Computed values

Q: What does r2SCAN give for Al3 Cu1 Y2 in P6_3/mmc?
A: The bulk modulus is 86 GPa.

Q: What does r²SCAN+U give for Pt2TiO6 in P42/mnm?
A: The bulk modulus is 256 GPa.

Task: estimate the r2SCAN result for VGaGe in Fdd2.
Answer: bulk modulus 108 GPa

Q: What does r²SCAN+rVV10 give for Bi2Te3 (bismuth(III) telluride) in Fddd?
A: The bulk modulus is 26 GPa.
Experiment gives Bi2Te3 (alpha, rhombohedral tetradymite, R-3m) a bulk modulus of 32.5 GPa.

Q: What does r2SCAN give for W4Re in I4/m?
A: The bulk modulus is 333 GPa.

Q: What does r2SCAN give for BeGeB2N4 in I-4?
A: The bulk modulus is 291 GPa.

Task: estimate the r²SCAN+U result for Ba5 Mn5 O48 S12 Tl2 in P2.
Answer: bulk modulus 33 GPa

Q: What does r2SCAN give for Ag3 As1 Se4 in Pmn2_1?
A: The bulk modulus is 35 GPa.

Task: estimate the PBEsol result for Ca2 La3 Si3 in P6_3/mcm.
Answer: bulk modulus 51 GPa

Task: estimate the LDA result for BiSe (bismuth monoselenide) in R3m.
Answer: bulk modulus 49 GPa

Q: What does r²SCAN+rVV10 give for Cu3VTe2S2 in Cmm2?
A: The bulk modulus is 44 GPa.

Q: What does r2SCAN give for BiGaO3 in R3c?
A: The bulk modulus is 117 GPa.

Task: estimate the r2SCAN result for Cu5 S2 Se1 in Cmc2_1.
Answer: bulk modulus 79 GPa

Q: What does r2SCAN give for Ba10(O2)(PO4)6 in P-1?
A: The bulk modulus is 66 GPa.

Task: estimate the r2SCAN result for CdZrO3 (cadmium zirconate) in R-3.
Answer: bulk modulus 153 GPa

Q: What does r²SCAN+rVV10 give for Li2CdSnTe4 in Pmn21?
A: The bulk modulus is 27 GPa.